DFT results

At the HSE06+D3 level, tetragonal LiTcO2F4 (P-42_1m, no. 113) shows a magnetic moment per atom of 0.00 μB/atom.
Experimentally, CeNiSn (Pnma) has a volume of 21.77 Å³/atom (diffraction). At the r2SCAN level, orthorhombic CeNiSn (Pnma, no. 62) shows an atomic volume of 21.6 Å3/atom.
According to r2SCAN, SiC: 4H-SiC with 1 N added, and 1 C and 1 Si removed, in charge state −1, structure 9a9a6d has an E − E_start of -0.70 eV.
In experiments on LiTaO3 (rhombohedral, R3c), the formation enthalpy is -1416 kJ/mol (powder, 298 K, oxide melt solution calorimetry with thermochemical cycle). According to r2SCAN, ilmenite-type lithium tantalate has an enthalpy of formation of -2.89 eV atom⁻¹.
According to r2SCAN, YScNi (P-62m) has an atomic volume of 21.2 Å3/atom.
According to r2SCAN+rVV10, triclinic Ca3La8N9H2 (P-1, no. 2) has a magnetic moment per atom of 0.00 μB/atom.
At the VASP (PBEsol) level, ZnTe doped to 10^20.47 cm⁻³ with lithium, grown at 1000 °C in 10^0 bar of hydrogen with the anion chemical potential a fraction 0.8 of the way from the anion-poor to the anion-rich limit, and subsequently annealed at 450 °C shows a log10 dopant solubility [cm^-3] of 21.10 and a chemical-potential supersaturation of -0.116 eV.
At the DFT code (PBEsol) level, Si: the Si(001) surface with 3 O and 3 H added, structure 5f0f78 shows an E − E_start of -0.46 eV.
At the PBE level, cubic PdPtBe2 (Fm-3m, no. 225) shows an enthalpy of formation of -0.68 eV atom⁻¹.
According to r2SCAN, Ni2SbAs2P (Pm) has an enthalpy of formation of -0.26 eV atom⁻¹.
At the r2SCAN level, beta-MoNi4 shows a magnetic moment per atom of 0.00 μB/atom.
At the r2SCAN+U level, Ba2Mn2O5 (Pbam) shows a magnetic moment per atom of 0.00 μB/atom.
At the r2SCAN+rVV10 level, tetragonal PTO (102) (P4mm, no. 99) shows a surface formation energy of 1.10 J/m2.
At the r2SCAN level, the (110) surface of LiMgPtSn (F-43m) shows a work function of 3.30 eV.
According to our DFT code (r2SCAN), GaP:Be (N_Be = 10^17.1 cm⁻³, T_growth = 750 °C, anion share = 0.69) (remark: an upper limit) has a log10 of the compensating charge density in cm⁻³ of 12.
At the r2SCAN level, hexagonal CsLi3Pt6 (P6/m, no. 175) shows an enthalpy of formation of -0.32 eV atom⁻¹.